Calculated properties

compound & space group & system & theory & remark & theoretical Eg (direct) [eV] & observed \\
\hline
wurtzite AlAs & P63mc & (10-10) surface, 10.3 Å film & HSE06 & - & 2.388 & bulk AlAs (zincblende, F-43m): smallest direct gap 3.02 eV (300 K, earlier measurement quoted from literature) \\
(0001)-oriented B₆P surface & R3̄m, No. 166 & slab thickness = 7.9 Å & LDA & - & 1.221 & - \\
AuGaO₃ & Cc, No. 9 & - & HSE06@PBE & - & 2.769 & - \\
(100)-oriented Ag₂Se surface & Cmcm, No. 63 & slab thickness = 9.0 Å & HSE06@PBE & - & 1.374 & bulk Ag2Se (P212121): band gap 0.07 eV (approximate) \\
orthorhombic tridymite (SiO₂) & C222₁, No. 20 & (110) slab, slab thickness = 8.7 Å & PBEsol & - & 5.201 & bulk SiO2 (P42/mnm): optical gap 8.75 eV (single crystal, 290 K, optical absorption threshold) \\
(010)-oriented gamma-AlH₃ surface & - & slab thickness = 7.4 Å & PBE & - & 2.965 & bulk AlH3 (R-3c): optical gap 3.72 eV (powder, UV-vis diffuse reflectance absorption edge) \\
ordered W₀.₅Mo₀.₅Se₂ & Pmma, No. 51 & nanosheet, 4 ML & HSE06 & - & 1.718 & bulk W0.5Mo0.5Se2 (alloy, P63/mmc): smallest direct gap 1.56 eV (optical absorption at room temperature) \\
Ge₂Sb₂Se₅ & P3̄m1, No. 164 & nanosheet, 2 ML & r2SCAN+rVV10 & - & 0.428 & - \\
Sn2SSe & Pmc21 & - & revTPSS & - & 0.835 & - \\
(112̄0)-oriented ordered Cd₀.₅Zn₀.₅S₀.₅Se₀.₅ surface & P3m1, No. 156 & slab thickness = 8.2 Å & HSE06@PBE & - & 2.634 & Cd0.5Zn0.5S0.5Se0.5 (wurtzite, P63mc): band gap 2.45 eV (film, 300 K, optical transmission) \\
HfO₂ & - & slab model of the (100) surface, thickness t ≈ 10 Å & HSE06@PBE & - & 6.070 & - \\
ordered Mg₀.₅Zn₀.₅Cl₂ & C2/m, No. 12 & nanosheet, layer number N = 1 & PBE+D3 & - & 4.593 & - \\
zinc-blende ZnSe & F-43m & (110) surface, 10.1 Å film & HSE06 & - & 2.760 & bulk ZnSe (F-43m): band gap 2.8 eV (0 K) \\
(112̄0)-oriented MgCdZnO₃ surface & P3m1, No. 156 & slab thickness = 5.0 Å & HSE06@PBE & - & 2.972 & - \\
(112̄0)-oriented ordered In₀.₅Al₀.₅Sb surface & R3m, No. 160 & slab thickness = 11.1 Å & HSE06@PBE & - & 1.310 & - \\
(010)-oriented ordered In₀.₆Al₀.₂Ga₀.₂As surface & Cm, No. 8 & slab thickness = 4.2 Å & PBEsol & - & 1.590 & - \\
α-PbO2-type GeO₂ & - & - & HSE06@PBE & - & 3.638 & GeO2 (rutile, P42/mnm): band gap 4.68 eV (10 K, optical absorption) \\
(100)-oriented monoclinic Ga₂O₃ surface & - & slab thickness = 11.9 Å & PBE+D3 & - & 2.204 & bulk Ga2O3 (β, C2/m): smallest direct gap 4.9 eV (ARPES) \\
HfSn₂S₅Se & Cm, No. 8 & nanosheet, 2 ML & PBE+D3(BJ) & - & 0.954 & - \\
(112̄0)-oriented Al₂NP surface & R3m, No. 160 & slab thickness = 7.0 Å & vdW-DF & - & 1.509 & - \\
(010)-oriented GeSi₃C surface & Cm, No. 8 & slab thickness = 3.5 Å & r2SCAN & - & 1.526 & - \\
(001)-oriented tetragonal BaO₂ surface & - & slab thickness = 6.9 Å & PBEsol & - & 2.292 & - \\
BiSbTe₂Se & R3m, No. 160 & nanosheet, 2 ML & LDA & - & 0.468 & - \\
hexagonal GaTe & P63/mmc & - & PBE+D3(BJ) & doubtful: the gap is so narrow that the bands may be crossed or inverted & 0.552 & GaTe (P63/mmc): smallest direct gap 1.45 eV (film, optical transmission) \\
ordered Hf₀.₅Zr₀.₅O₂ & Pmmn, No. 59 & - & HSE06@PBE & - & 6.236 & - \\
LaOF & F-43m & (110) surface, 6.1 Å film & HSE06@PBE & - & 4.910 & - \\
In3P2As & P3m1 & (11-20) surface, 8.5 Å film & HSE06@PBE & - & 1.622 & - \\
YScInN₃ & C2/m, No. 12 & - & r2SCAN & - & 1.950 & - \\
(010)-oriented Al₃NPAs surface & Imm2, No. 44 & slab thickness = 7.4 Å & HSE06@PBE & - & 1.520 & - \\
(110)-oriented beta-Y₂Si₂O₇ surface & C2/m, No. 12 & slab thickness = 10.7 Å & HSE06@PBE & - & 5.938 & - \\
Sb₂S₃ & R3̄m, No. 166 & nanosheet, 3 ML & PBE+D3(BJ) & - & 0.377 & bulk Sb2S3 (Pnma): smallest direct gap 1.72 eV (single crystal, optical absorption) \\
(001)-oriented TiO₂ surface & Pnma, No. 62 & slab thickness = 9.0 Å & r2SCAN & - & 3.155 & bulk TiO2 (anatase, I41/amd): smallest direct gap 3.5 eV \\